Calculated properties

chalcopyrite zinc silicon phosphide by BEEF-vdW -> compression modulus 84 GPa [experiment: bulk modulus = 97.5 GPa (powder)]
braunite Mn7SiO12 by r2SCAN -> compression modulus 188 GPa
matlockite-type lead fluorobromide by vdW-DF3-opt2, Reuss's bound, as under hydrostatic pressure -> compression modulus 46 GPa
ThMn12-type titanium beryllide by LAK -> compression modulus 130 GPa [experiment: bulk modulus = 123 GPa]
neodymium scandate (Pnma, orthorhombic) by B3LYP -> compression modulus 165 GPa
B1 sodium fluoride, geometry optimized with r2SCAN by RPA -> compression modulus 53 GPa [experiment: bulk modulus = 48.2 GPa (298 K, adiabatic, from single-crystal elastic constants, ultrasonic)]
cobalt(II) bromide (P-3m1, trigonal) by PBE0, Reuss's bound, as under hydrostatic pressure -> compression modulus 2 GPa [experiment: bulk modulus = 24.9 GPa]
rutile GeO2 (P42/mnm), on the r2SCAN structure by AFQMC, under hydrostatic pressure (remark: in a supercell of 12 atoms, carried to the infinite crystal by the RPA) -> compression modulus 259 GPa [experiment: bulk modulus = 258 GPa (rutile, K' fixed at 7)]
barium manganese fluoride (Cmc2_1, orthorhombic) by HSE06 -> compression modulus 57 GPa
chalcopyrite CuGaTe2 (I-42d) by r2SCAN+D3 -> compression modulus 58 GPa [experiment: bulk modulus = 44 GPa (chalcopyrite)]
cubic lutetium oxide by B3LYP -> compression modulus 153 GPa [experiment: bulk modulus = 144 GPa (powder, equation of state)]
dicalcium cuprate (Immm, orthorhombic) by BLYP -> compression modulus 105 GPa
rutile MnF2 (P42/mnm) by vdW-DF-cx -> compression modulus 89 GPa [experiment: bulk modulus = 87.99 GPa (rutile, 298 K, adiabatic, Hill average from single-crystal elastic constants, resonance)]
olivine magnesium orthosilicate by HSE06+D3 -> compression modulus 140 GPa [experiment: bulk modulus = 128 GPa (forsterite, adiabatic)]
rock-salt niobium carbide (Fm-3m, cubic) by PBE -> compression modulus 302 GPa [experiment: bulk modulus = 320 GPa (298 K, isothermal)]
cubic perovskite strontium germanate by r2SCAN+D3 -> compression modulus 198 GPa [experiment: bulk modulus = 203 GPa (powder, synchrotron X-ray diffraction at 22-55 GPa)]